Within PBEsol, the (11-20) Rh$_{2}$Co$_{3}$Ni surface in P3m1, no. 156 (3.9 Å thick) is found to have a magnetic moment per atom of 1.3 μB per atom.
the (100) Y$_{3}$BiTe$_{2}$ surface in C2/m, no. 12 (12.3 Å thick) was studied in r2SCAN, where its E$_{surf}$ equals 0.4 J/m2.
Al$_{2}$GeS in I-42d, no. 122 was studied in r2SCAN, where its average electron effective mass equals 0.32 m0.
Within PET-OMat-S (machine-learned potential), a neutral scandium antisite on the gallium site (Sc$_{Ga}$) in Sc$_{3}$GaN$_{4}$ in Cmmm, no. 65 (vs. pure elements, 32 atoms/cell) is found to have a formation energy of -4.0 eV.
Nb$_{2}$PdSi$_{2}$ in P4/mbm, no. 127 was studied in r2SCAN, where its average volume per atom equals 15 Å3/atom.
Se substituting for Te (4-fold site) in Pd3Te4 in C2/m (1 in 16) was studied in PBEsol, where its ΔE$_{sub}$ equals 0.2 eV.
Zr$_{4}$N$_{3}$ in C2/m, no. 12 was studied in SOGGA11, where its DOS near E$_{F}$ (about ±0.4 eV) equals 0.385 states/eV per atom.
Within PET-OMAD-S (machine-learned potential), Nb$_{2}$V$_{3}$Ru in Cmmm, no. 65 is found to have a polycrystalline shear wave velocity of 2.588 km s⁻¹ and a Θ$_{D}$ (elastic) of 356.4 K.
Fe$_{2}$PtNi in I-4m2, no. 119 was studied in PBEsol, where its formation energy equals -0.1 eV per atom.
The (110) surface of MgRuCoGe in F-43m (14.6 Å film) was studied in r2SCAN+rVV10, where its work function Φ equals 4.3 eV.
Within SCAN, the (100) surface of LaSe2 in Immm (4.3 Å film) is found to have a theoretical bandgap of 1.9 eV. Experimentally, LaSe2 (P21/c) has a band gap of 1.06 eV (film, optical transmission).
Within r2SCAN, Fe$_{3}$Co$_{3}$Pt$_{2}$Ni$_{2}$ in P4mm, no. 99 is found to have an average volume per atom of 12 Å3/atom.